Ga3PAs2 (Cm, no. 8), -2.4% uniaxial strain along [001] / GLLB-SC / harmonic mean of the directional hole effective masses 0.177 mₑ
hafnium molybdenum nitride (Hf3Mo2N5) (R-3m, no. 166) / PET-OMat-S (machine-learned potential) / Voigt–Reuss–Hill shear modulus 91.37 GPa / VRH Young's modulus 246.2 GPa / C11 382.6 GPa / C12 262.3 GPa / C13 169.9 GPa / C33 445.7 GPa
tetragonal lead titanium oxide (P4mm, no. 99), +0.8% uniaxial strain along [110] / HSEsol / calculated energy gap 2.82 eV
Al3As2Sb (Imm2, no. 44) / PBE / density 3.807 g/cm³ / average nearest-neighbor distance 2.515 Å / unit-cell edge length a 4.173 Å / lattice parameter b 12.51 Å / c-axis lattice parameter 5.892 Å / mean distance d_avg of the 4 nearest atoms from the Al site 2.556 Å
Ru3Ni (Pmmm), +1% biaxial strain in the (001) plane / MACE-MPA-0 (machine-learned potential) / strain energy 4.421 meV/atom / mean in-plane stress σ_∥ (positive = tensile) 5.272 GPa
GaScO3 (R3c) / PBE / density 4.933 g/cm³ / average nearest-neighbor distance 1.975 Å / unit-cell edge length a 5.218 Å / c-axis lattice parameter 13.94 Å / mean distance d_avg of the 6 nearest atoms from the Sc site 2.128 Å
PdNi7Si8 (Cm), -1% biaxial strain in the (001) plane / PBEsol / density of states N(E) averaged over approximately E_F ± 0.4 eV 0.283 states/eV per atom / strain energy 2.364 meV/atom / mean in-plane stress σ_∥ (positive = tensile) -3.045 GPa
CoNiGe2 (Pmn21), +6.75% shear strain between [001] and [010] / LDA / density of states N(E) averaged over approximately E_F ± 0.2 eV 0.396 states/eV per atom
CsCrP2Se7 (C2), +1% uniaxial strain along [100] / LDA / net spin moment 0.27 Bohr magnetons per atom
indium gallium aluminum oxide (In2GaAlO6) (R3, no. 146), +0.8% biaxial strain in the (0001) plane / MACE-MPA-0 (machine-learned potential) / V/N 11.3 Å^3/atom
La-Ir compound LaIr3 (R-3m, no. 166), at 4 GPa / PBEsol / density of states N(E) averaged over approximately E_F ± 0.4 eV 0.880 states/eV per atom
Ba2YCu3O8 (P4/mmm), -1% biaxial strain in the (001) plane / WC / density of states N(E) averaged over approximately E_F ± 0.4 eV 0.484 states/eV per atom
WGeSi (Cmcm, no. 63), +1.6% uniaxial strain along [100] / SCAN / strain energy 4.604 meV/atom / σ (uniaxial, tension positive) 6.537 GPa
rock-salt TiN (Fm-3m), -1% uniaxial strain along [001] / r²SCAN+D3(BJ)-ATM / calculated energy gap 0.00 eV; vs measured: unstrained TiN (rock-salt (B1), Fm-3m): band gap 0 eV (a metal, no gap)
magnesium zinc oxide (MgZnO2) (C2/m, no. 12) / PBE0@PBE / calculated direct band gap 5.086 eV; vs measured: MgZnO2 (alloy, P63mc): band gap 4.5 eV (film)
niobium molybdenum nitride (Nb5MoN6) (P-6m2, no. 187) / MACE-MPA-0 (machine-learned potential) / C44 138.4 GPa / Hill-averaged Poisson ratio 0.312 / longitudinal wave velocity of the polycrystalline aggregate 8.827 km s⁻¹ / polycrystalline transverse sound velocity 4.613 km s⁻¹ / Debye temperature from elastic constants 696.0 K
ZnMg3S2Se2 (P3m1, no. 156) / mBJ / electron band mass 0.32 mₑ
gallium(III) phosphide (GaP) / HSE06@PBE / calculated energy gap 2.25 eV; vs measured: band gap 2.35 eV (zincblende, 0 K)
GaIn4As2P3 (I-4m2, no. 119) / PBEsol / harmonic mean of the directional hole effective masses 0.067 mₑ
Sn3SiS8 (Pmmm, no. 47) / SevenNet-0 (machine-learned potential) (remark: doubtful: it relaxed to a cell whose proportions differ from the given one's by over 8%; without LO-TO splitting) / top zone-centre optical mode 484 1/cm
yttrium gallium vanadium oxide (Y2GaVO7) (Cm, no. 8) / LDA (remark: doubtful) / electron band mass 3.80 mₑ
lead(II) selenide (PbSe), two-dimensional structure, -1% biaxial strain in its plane / MACE-MPA-0 (machine-learned potential) / lowest optical-branch frequency at the BZ center (negative for an imaginary mode) 35.07 1/cm
lanthanum manganese aluminum oxide (La2MnAlO6) (P4/mmm, no. 123) / CHGNet 0.3.0 (machine-learned potential) / Voigt–Reuss–Hill shear modulus 69.70 GPa / VRH Young's modulus 185.6 GPa / C11 270.1 GPa / C12 136.1 GPa / C13 150.3 GPa / C33 236.1 GPa
indium aluminum telluride (InAlTe2) (R-3m, no. 166), -1.2% uniaxial strain along [11-20] / PET-MAD-S 1.6 (machine-learned potential) / V/N 28.5 Å^3/atom
Mn-Fe-Pt compound MnFePt2 (I-4m2, no. 119), -1.5% uniaxial strain along [001] / PBEsol / calculated energy gap 0.00 eV
In4SeS3 (P3m1) / PBE+D3(BJ) / electron band mass 0.12 mₑ
diamond (carbon), -0.5% biaxial strain in the (111) plane / non-SCC DFTB (tight binding) / lowest optical-branch frequency at the BZ center (negative for an imaginary mode) 1374 1/cm
NbSe2, sheet, +1.2% uniaxial strain in its plane, at right angles to a shortest lattice vector / PBEsol / vacuum work function 5.59 eV
bcc iron / PBEsol / C12 166.9 GPa / C44 127.2 GPa / maximum atom-resolved spin moment 2.152 Bohr magnetons / Hill-averaged Poisson ratio 0.297 / longitudinal wave velocity of the polycrystalline aggregate 6.420 km s⁻¹ / polycrystalline transverse sound velocity 3.449 km s⁻¹; vs measured: C12 141 GPa (α, bcc, single crystal, 298 K), C44 116 GPa (bcc, 250 K), ordered moment 2.2 μB (bcc, for Fe, 0 K, neutron diffraction), Poisson's ratio 0.29 (α, 298 K), longitudinal speed of sound 5.85 km/s (plate (bulk) velocity), transverse speed of sound 3226 m/s (bcc, polycrystal)
SnSi2O6 (C222, no. 21), on the lattice of GeSi2O6 / HSEsol / calculated direct band gap 5.222 eV
BiTe (R-3m) / GFN1-xTB (tight binding) (remark: doubtful: it relaxed to a cell whose proportions differ from the given one's by over 8%) / energy relative to the P-3m1 phase 159.9 meV/atom
tin silicide (SnSi7) (P-43m, no. 215), +1.5% uniaxial strain along [110], other dimensions held / HSE06@PBE / calculated direct band gap 0.690 eV